crystal, space group, system, measured, method, remark, result
wurtzite AlP, #186, "(11-20)-oriented surface, 5.8 Å thick layer", "bulk AlP (zincblende, F-43m): smallest direct gap 3.63 eV (4 K, optical)", GLLB-SC, -, theoretical minimum vertical band gap 2.833 eV
FeCoSi4, #166, "(11-20)-oriented surface, 5.7 Å thick layer", -, PBE, doubtful, work function φ 4.80 eV
L12 LuGa3, -, "(111)-oriented surface, 12.0 Å thick layer", "bulk LuGa3 (Pm-3m): band gap 0 eV (a metal, no gap)", PBEsol, -, theoretical bandgap energy 0.00 eV
NaBiF4, #166, "(11-20)-oriented surface, 8.2 Å thick layer", -, PBE0@PBE, -, electron affinity 1.65 eV
BaHCl, -, "(100) surface slab, approximately 9 Å thick", -, PBE0@PBE, -, ionization potential (IP) 5.97 eV
SiSe2, #43, -, "SiSe2 (Ibam): formation enthalpy -180 kJ/mol (298 K, thermochemical tables)", LAK, doubtful: it includes the strain energy of another functional's geometry, E_f -0.42 eV per atom
Ga3Al2As5, #44, "(100)-oriented surface, 6.1 Å thick layer", -, PBE, -, surface energy σ 0.67 J m⁻²
ScIn2AlO6, #146, "neutral point defect V_In (site 2 of 2), supercell of 40 atoms", -, PBEsol, -, average outward displacement of the defect's nearest neighbors 0.175 Å; largest displacement magnitude among host-lattice atoms 0.213 Å
Na5Cd2As3, #139, "neutral point defect Na_i, supercell of 30 atoms", -, LAK, -, density of states N(E) averaged over approximately EF ± 0.4 eV 0.135 states/eV per atom
Cd2AsCl, #156, -, -, PBE, -, frequency of the lowest Γ-point optical mode (negative values denote imaginary frequencies) 28.23 cm⁻¹
CaCl2-type GeO2, #58, "neutral point defect V_O, in-plane strain: -1% biaxial, plane: (100), cell size: 24 atoms, μ_Ge at the Ge-rich limit", -, optB86b-vdW, doubtful: it includes the strain energy of another functional's geometry, energy of formation 1.90 eV
PbCdTe2, #186, "two-dimensional (2D) nanosheet, 3-layer", -, rVV10, doubtful, work function φ 3.14 eV
Ni2AsBi, #187, -, -, PBE+rVV10L, -, density of states N(E) averaged over approximately EF ± 0.2 eV 0.604 states/eV per atom; Fermi-surface average of vF 5.622 10⁵ m/s
ScCl3, #148, "two-dimensional (2D) nanosheet, layer count 1", -, vdW-DF-C09, -, theoretical bandgap energy 3.80 eV
Ga2TeS, P-6m2, -, -, PET-OMat-S+D3(BJ) (machine-learned potential), -, G_VRH 20.14 GPa; modulus of elasticity (Hill average) 48.42 GPa; second-order elastic constant C11 82.46 GPa; second-order elastic constant C12 20.62 GPa; second-order elastic constant C13 4.49 GPa; second-order elastic constant C33 40.24 GPa
β-GaS, -, "neutral point defect Ga_S, 32-atom host supercell, S-rich regime", -, PBE+D3(BJ), -, energy of formation 5.09 eV
NbPt2Si3, #26, "neutral point defect V_Si (next to 2 Nb, 4 Pt and 2 Si), supercell of 24 atoms", -, LDA, -, density of states N(E) averaged over approximately EF ± 0.4 eV 0.428 states/eV per atom
Ta2Si3C5, #160, -, -, WC, -, density of states N(E) averaged over approximately EF ± 0.4 eV 0.300 states/eV per atom
ZrNbC2, #166, -, -, PBE, -, E_f -0.81 eV per atom
NbCu2, #227, "point defect Fe_Cu, sublattice concentration 1/16", -, PBEsol, -, density of states N(E) averaged over approximately EF ± 0.4 eV 1.189 states/eV per atom; near-EF spin polarization -1.46 %; net spin magnetization integrated over the cell 3.321 μ_B; highest spin moment of any atom 1.008 μ_B
MgZnO2, #156, "(11-20)-oriented surface, 6.6 Å thick layer", -, PBE, -, electron affinity 3.58 eV
Cu2NI, I-4m2, "neutral N vacancy, 36-atom cell, from the pure elements", -, SevenNet-0 (machine-learned potential), -, energy of formation -0.11 eV
BeZnSTe, R3m, -, -, PBE, -, average volume per atom 21.7 Å³/atom
InGaSe2, #6, -, -, HSE06+D3(BJ), -, theoretical bandgap energy 1.22 eV